Calculated properties

CoFe in R-3m was studied in DFT (PBE), where its average volume per atom equals 11.5 Å3/atom. Experiment gives CoFe (Pm-3m) a volume of 11.66 Å³/atom (diffraction).
Within PET-OMAD-S (machine-learned potential), GaVC₂ in P6₃mc, hexagonal is found to have an average volume per atom of 11.9 Å3/atom.
Within DFT (PBE), Lu3Fe3Ga8 in Immm is found to have an average volume per atom of 16.9 Å3/atom.
PbGeSi₁₄ in P4̄2m, tetragonal (-0.8% [001] uniaxial strain) was studied in PET-MAD-S 1.6 (machine-learned potential), where its average volume per atom equals 21.3 Å3/atom.
Within PET-MAD-S 1.6 (machine-learned potential), LiAg₂Al in P4/mmm, tetragonal (P4/mmm site ordering, fraction of unlike pairs = 67%) is found to have an average volume per atom of 15.6 Å3/atom. In experiments on LiAg2Al (Fm-3m), the volume is 15.74 Å³/atom (diffraction).
Y₂PdO₄ in I4/mmm, tetragonal was studied in MACE-MPA-0 (machine-learned potential), where its average volume per atom equals 13.4 Å3/atom.
Within DFT (PBE), PtSb2 in P-3m1 (remark: doubtful) is found to have an average volume per atom of 24.5 Å3/atom. Experimentally, PtSb2 (Pa-3) has a volume of 22.28 Å³/atom (diffraction).
Within DFT (PBE), ReZn in Pm-3m is found to have an average volume per atom of 14.0 Å3/atom.
Within MACE-MPA-0 (machine-learned potential), Pb₂ZrSnO₆ in Cm, monoclinic is found to have an average volume per atom of 14.8 Å3/atom.
ZrSi₂O₆ in C222, orthorhombic was studied in MACE-MPA-0+D3(BJ) (machine-learned potential), where its average volume per atom equals 17.3 Å3/atom.
TaWN₂ in P6̄, hexagonal was studied in SevenNet-0 (machine-learned potential), where its average volume per atom equals 11.0 Å3/atom.
orthorhombic tridymite (SiO2) in C2221 was studied in DFT (PBE), where its average volume per atom equals 15.7 Å3/atom. Experimentally, SiO2 (C2221) has a volume of 15.08 Å³/atom (diffraction).
NiFe in Pm3̄m, cubic (at p = 7.5 GPa) was studied in SCAN, where its average volume per atom equals 10.9 Å3/atom. As measured, NiFe (P4/mmm) at ambient pressure has a volume of 11.49 Å³/atom (diffraction).
K2NaCr3F12 in R-3m was studied in PBE+U, where its average volume per atom equals 16.1 Å3/atom.
Ti₃HfCN₃ in Amm2, orthorhombic (+2.25% (100) biaxial strain) was studied in DFT (PBE), where its average volume per atom equals 10.7 Å3/atom.
Within r2SCAN meta-GGA, tungsten carbide in P6₃mc, hexagonal is found to have an average volume per atom of 12.5 Å3/atom. When WC (P-6m2) is measured, the volume is 10.32 Å³/atom (diffraction).
Pt₅Rh₃ in I4/mmm, tetragonal was studied in DFT-LDA, where its average volume per atom equals 14.2 Å3/atom.
Within PET-MAD-S 1.6 (machine-learned potential), Ge₃SiO₈ in P2/m, monoclinic (at p = 10 GPa) is found to have an average volume per atom of 8.6 Å3/atom.
PbSiC2 in P-4m2 was studied in DFT (PBE), where its average volume per atom equals 14.1 Å3/atom.
TaOS in Pmn2₁, orthorhombic was studied in DFT (PBEsol), where its average volume per atom equals 15.3 Å3/atom.
Within DFT (PBEsol), NbMoCSi in P3m1, trigonal (P3m1 site ordering, fraction of unlike pairs = 57%) is found to have an average volume per atom of 12.9 Å3/atom.
TaTiCN in P4/mmm, tetragonal was studied in DFT-LDA, where its average volume per atom equals 10.0 Å3/atom.
Within r2SCAN+D3(BJ), ruthenium(III) bromide in P6₃/mcm, hexagonal (+1.2% (0001) biaxial strain) is found to have an average volume per atom of 26.8 Å3/atom. Experimentally, unstrained RuBr3 (P63/mcm) has a volume of 26.69 Å³/atom (293 K, diffraction).
Within r2SCAN meta-GGA, Hf₂ZrSnS₈ in I4̄2m, tetragonal is found to have an average volume per atom of 20.8 Å3/atom.